At the r2SCAN+D3(BJ) level, Se(I) (site 2 of 2) in strontium diiodide [R-3m] (1-in-16 replacement) shows a net spin magnetization integrated over the cell of 1 μB. At the HSE level, a Zr2Nb(100) slab [P4/nmm] (t_film = 8.3 Å) shows a theoretical energy gap of 0.0 eV. According to GGA-PBEsol, a ScAl2Si2(0001) slab [P-3m1] (t_film = 18.5 Å) has an average DOS within approximately ±0.2 eV of the Fermi level of 0.449 states/eV per atom. At the r²SCAN level, a Fe3PdNi6(001) slab [P21/m] (t_film = 8.2 Å) shows a surface formation energy of 2.1 J/m2. According to optB88-vdW, a Mg3Y3IrZn2(10-10) slab [P-62m] (t_film = 6.2 Å) (remark: doubtful: it includes the strain energy of another functional's geometry) has a surface formation energy of 1.1 J/m2. According to HSE, Sc2Co3RhSn2 [Fmmm] has a magnetic moment of 0.3 μB/atom. At the GGA-PBEsol level, V(Se) (q = 0) in IrGeSe [P-1] (36-atom supercell) shows a theoretical ε(lowest unoccupied) − ε(highest occupied) of 0.176 eV. According to mBEEF, Pd(Ga) (q = 0) in ScPd2AgGa2 [P-3m1] (36-atom supercell) has an average DOS within approximately ±0.4 eV of the Fermi level of 0.403 states/eV per atom. According to mBEEF, a 2D slab of gallium monoselenide has a CBM depth below vacuum of 3.9 eV. Measurements on Sr3NBi (Pm-3m) find an optical gap of 0.89 eV (at an unstated temperature, by diffuse reflectance, on a powder). According to DD-r2SCANH, Sr3NBi [P63/mmc] has a theoretical largest energy gap near the Fermi level of 1.233 eV and a theoretical ε(lowest unoccupied) − ε(highest occupied) of 1.233 eV. Experimentally, Nb3B2 (P4/mbm) has a work function of 3.37 eV (298 K). At the BEEF-vdW level, the (101) surface of Nb3B2 [P4/mbm] (7.2 Å film) shows a workfunction of 3.9 eV. At the r²SCAN level, a neutral H interstitial in Y2ScGaN4 [C2/m] (32-atom cell) shows a largest host-atom relaxation distance of 0.455 Å. At the r²SCAN level, HfTi3P2 [I4mm] shows a theoretical energy gap of 0.0 eV. According to PET-MAD-S 1.6 (machine-learned potential), Ba3LaS4 [P2/c] has a bulk elastic modulus of 52 GPa. According to PET-OMat-S (machine-learned potential), Ca6PdBi2 [P-62m] has a modulus of rigidity (Hill average) of 18.48 GPa, a VRH Young's modulus of 46.46 GPa, an elastic modulus C11 of 56.29 GPa, an elastic modulus C12 of 19.61 GPa, an elastic modulus C13 of 20.68 GPa and an elastic modulus C33 of 52.16 GPa. According to HSE, VPd3 [Pm-3m] has a maximum spin magnetic moment on a single atom of 2.213 μB.